## Sc2Ge2Te5 in P-3m1, at 6 GPa
PBEsol0 results
computed band gap: 1.14 eV

## barium nickel tantalate in P-3m1
r2SCAN results
cell length a: 5.761 angstrom
length of lattice vector c: 7.088 angstrom
mass density: 7.960 g/cm^3
mean nearest-neighbour distance: 2.163 angstrom
expt.: a = 5.755, c = 7.075 Å (diffraction), density = 8.017 g/cm³ (1:2 ordered hexagonal perovskite, theoretical density from lattice parameters)

## NaSbO2 in R-3m
PBEsol results
computed band gap: 0.15 eV

## InGaSe2 (indium gallium selenide), sheet
PBEsol results
remark: doubtful
E_vac − E_VBM: 5.85 eV

## YGa3 in Pm-3m, at 10 GPa
PBEsol results
D(E) averaged from about 0.2 eV below to about 0.2 eV above E_F: 0.360 states/eV per atom
mean Fermi velocity ⟨v_F⟩: 8.062 10⁵ m/s

## VGe2Sb in R3m, biaxially strained by +1.6% in the (0001) plane
PBE results
computed band gap: 0.00 eV

## tetragonal perovskite BTO
r2SCAN+rVV10 results
E_f: -3.54 eV/atom
expt.: formation enthalpy = -1660 kJ/mol (298 K, Barin's thermochemical tables)

## HfZrNiP in P21/m
PW91 results
average volume per atom: 16.6 Å³ per atom

## FeNiP in P-62m
PBE results
average volume per atom: 11.0 Å³ per atom

## InGaAlN3 in P3m1
PBEsol+D3(BJ) results
remark: doubtful
hole effective mass (harmonic mean over directions): 0.382 m_e

## 4H-silicon carbide in P63mc, biaxially strained by -3% in the (0001) plane
LDA results
E_strained − E_unstrained: 38.33 meV atom⁻¹
average in-plane stress (tensile positive): -20.96 GPa

## hcp hafnium, biaxially strained by +1.5% in the (10-10) plane
PBE results
D(E) averaged from about 0.2 eV below to about 0.2 eV above E_F: 0.815 states/eV per atom
mean Fermi velocity ⟨v_F⟩: 3.827 10⁵ m/s
E_strained − E_unstrained: 6.951 meV atom⁻¹
average in-plane stress (tensile positive): 3.010 GPa

## Li5Cl4Br in I4/mmm
r2SCAN results
E_f: -2.02 eV/atom

## Rh3Te8 (rhodium telluride) in R-3, [1-100] axis strained uniaxially by -2.25%
PET-OMat-S (machine-learned potential) results
E_strained − E_unstrained: 3.033 meV atom⁻¹
uniaxial tensile stress (negative in compression): -1.840 GPa

## Ni6Pd2GeSi7 in Pm, [010] axis strained uniaxially by -1.5%
PBEsol results
D(E) averaged from about 0.4 eV below to about 0.4 eV above E_F: 0.292 states/eV per atom
uniaxial tensile stress (negative in compression): -1.247 GPa

## Hf2SiGe in Pmmm
LDA+SOC results
D(E) averaged from about 0.2 eV below to about 0.2 eV above E_F: 0.448 states/eV per atom

## Cd4S3Te in R-3m
PET-OMAD-S (machine-learned potential) results
lowest optical-branch frequency at the BZ center (negative for an imaginary mode): 50.97 cm^-1

## As3Ga3N4Sb2 in P3m1
r2SCAN+rVV10 results
D(E) averaged from about 0.4 eV below to about 0.4 eV above E_F: 0.326 states/eV per atom

## TaPbSe2 in P-6m2
PET-MAD-S 1.6 (machine-learned potential) results
average volume per atom: 24.8 Å³ per atom
expt.: volume = 23.96 Å³/atom (diffraction)

## cubic tungsten(VI) oxide, biaxially strained by -0.75% in the (110) plane
PBE results
E_strained − E_unstrained: 2.147 meV atom⁻¹
average in-plane stress (tensile positive): -3.328 GPa

## CoIrGeSi in P21, biaxially strained by -1.5% in the (001) plane
LAK results
computed band gap: 0.00 eV

## SnSiO4 in P21
r2SCAN results
remark: doubtful
hole effective mass (harmonic mean over directions): 6.380 m_e

## Na2TaNbO6 (sodium tantalum niobium oxide) in R3
r2SCAN results
computed band gap: 3.10 eV

## GaB5N3As3 in P-6m2
rev-vdW-DF2 results
remark: doubtful: the gap is so narrow that the bands may be inverted
conduction-band effective mass: 0.47 m_e